DFT results

Al2BH12Li3 in Pnma, #62 by r2SCAN -> theoretical min. direct gap 5.96 eV
BiRhZr in F-43m, #216 by HSE06 -> theoretical min. direct gap 1.81 eV
Br2Cl4Sn3 in Amm2, #38 by HSE06 -> theoretical min. direct gap 3.47 eV, theoretical Eg (with SOC) 3.29 eV
CaCuLuS3 in P21/m, #11 by HSEsol -> theoretical min. direct gap 1.59 eV, calculated density 5.16 g/cc, energy relative to competing phases 10 meV atom⁻¹
BiS4SnTl in Pmma, #51 by HSE06 -> theoretical min. direct gap 1.60 eV
B2Li2Mn3O7 in Cc, #9 by r2SCAN -> theoretical min. direct gap 2.69 eV
PdSe2Tl2 in Pbam, #55 by HSE06 -> theoretical min. direct gap 0.85 eV
Ba2Al6Se11 in P1 by HSEsol -> theoretical min. direct gap 3.19 eV, calculated density 4.33 g/cc, energy relative to competing phases 54 meV atom⁻¹
AgGaSiTe4 in I-4, #82 by HSE06 -> theoretical min. direct gap 2.30 eV
BaBeGe2Te6 in P1 by HSE06 -> theoretical min. direct gap 1.62 eV
K2TeI6 in P42/m by HSE06 -> theoretical min. direct gap 2.63 eV
Li4Sc2P3Cl in P-3m1 by HSE06 -> theoretical min. direct gap 0.99 eV
O2Zr in P42/nmc, #137 by HSE06 -> theoretical min. direct gap 5.84 eV, calculated density 6.11 g/cc, energy relative to competing phases 33 meV atom⁻¹ [lab value: density = 6.1 g/cm³ (tetragonal, theoretical density); O2Zr (tetragonal, P42/nmc): smallest direct gap = 5.87 eV (film, nanostructure, 5 nm layers in Al2O3 nanolaminate, Al2O3 absorption subtracted, optical transmission and reflection)]
K6S5 in P31m by HSEsol -> theoretical min. direct gap 2.92 eV, calculated density 1.94 g/cc, energy relative to competing phases 31 meV atom⁻¹
AcBiFe2O6 in Pmc21, #26 by HSE06 -> theoretical min. direct gap 3.88 eV
CsRbPa2Se6 in P21/m by HSE06 -> theoretical min. direct gap 2.35 eV
AgAuF4 in I4/mcm, #140 by HSE06 -> theoretical min. direct gap 2.76 eV
BeCaH4O4 in I222, #23 by HSE06 -> theoretical min. direct gap 6.66 eV, calculated density 2.37 g/cc, energy relative to competing phases 59 meV atom⁻¹
Br2Ca6IN3 in P-3m1, #164 by r2SCANh -> theoretical min. direct gap 3.50 eV, theoretical Eg (with SOC) 3.20 eV, calculated density 3.73 g/cc, energy relative to competing phases 4 meV atom⁻¹
Cu2SiO4 in I-42m by r2SCAN -> theoretical min. direct gap 1.00 eV
AlBaHSn in P3m1, #156 by HSE06 -> theoretical min. direct gap 1.62 eV, calculated density 4.85 g/cc
CuFHO in Pna21, #33 by PBE0 -> theoretical min. direct gap 4.93 eV, calculated density 4.68 g/cc
Cs3Lu7Se12 in Pnnm, #58 by HSE06 -> theoretical min. direct gap 2.23 eV
Te3Y2 in R-3m, #166 by HSE06 -> theoretical min. direct gap 2.28 eV
open-framework Si (Si24) in Cmcm, #63 by HSE06 -> theoretical min. direct gap 1.09 eV [lab value: smallest direct gap = 1.51 eV (single crystal, optical absorption)]
AlGdO6W in P-31c, #163 by r2SCAN+U -> theoretical min. direct gap 3.68 eV
CuAs2O4 in P42/mbc by r2SCAN+rVV10 -> theoretical min. direct gap 1.74 eV
CdMg4S5 in R-3m, #166 by HSE06 -> theoretical min. direct gap 3.49 eV
TcP3 in Pnma by HSE06 -> theoretical min. direct gap 0.94 eV
KMn2O4 in P21/m, #11 by r2SCAN+U -> theoretical min. direct gap 1.42 eV
BeCaH4 in I41/amd, #141 by HSE06 -> theoretical min. direct gap 5.59 eV
MgO2H2 in I41/amd by vdW-DF-cx -> theoretical min. direct gap 5.35 eV